DFT results

According to HSE06@PBE, SiGe3O8 (C2) (-2.4% biaxial strain in the (010) plane, other dimensions held) has a computed band-gap energy of 5.52 eV. Experiment gives unstrained SnS (Pnma) a band gap of 1.09 eV. At the DFT (PBEsol) level, SnS (tin monosulfide) (Pnma, #62) (+2% [001] uniaxial strain, lateral dimensions fixed) shows a computed band-gap energy of 0.64 eV. According to PBE0@PBE, Bi$_2$Sb$_2$Se$_3$Te$_3$ (Pm, #6) ([100]–[010] shear strain: +3%) has a computed band-gap energy of 0.66 eV. According to DFT (r2SCAN), Mg$_5$S$_3$Se$_2$ (R3m, #160) has a computed band-gap energy of 3.28 eV. According to PBE0@PBE, a sheet of WMoSe4 (+2% biaxial strain in its plane) has a computed band-gap energy of 2.42 eV. In the lab, ZrSiO4 (body-centred tetragonal, I41/amd) shows a band gap of 6.5 eV (approximate experimental value). At the revTPSS level, ZrSiO4 (P2) shows a computed band-gap energy of 5.10 eV. At the DFT (PBE) level, HfWO4 (Cmmm) (-3% uniaxial strain along [001], other dimensions held) shows a computed band-gap energy of 0.00 eV. According to hybrid DFT (HSE06), Sc$_7$InN$_8$ (P2/m, #10) (P = 12 GPa) has a computed band-gap energy of 1.36 eV. In experiments on unstrained GaAs (phase not stated), the band gap is 1.42 eV (crystalline material). At the GW (G0W0@PBE) level, wurtzite gallium arsenide ((10$\bar{1}$0) biaxial strain, ε = +1%) shows a computed band-gap energy of 1.11 eV. Measurements on unstrained FeS (hexagonal troilite, P-62c) find a band gap of 0.04 eV. According to DFT-LDA, FeS (P4/nmm) (+1.6% biaxial strain in the (001) plane, other dimensions held) has a computed band-gap energy of 0.00 eV. Measurements on BaHf0.5Ti0.5O3 (alloy, amorphous) find an optical gap of 4.6 eV (film, direct allowed transition fit, spectroscopic ellipsometry). At the DFT-LDA level, Ba$_2$HfTiO$_6$ (Fm$\bar{3}$m, #225) (remark: doubtful: the cells may differ in a second way, such as a distortion that only some of them made, so their differences needn't come from the stated change) shows a computed band-gap energy of 2.39 eV. At the DFT (PBE) level, Zr3Si3N8 (R3) (+0.5% uniaxial strain along [0001]) shows a computed band-gap energy of 2.44 eV.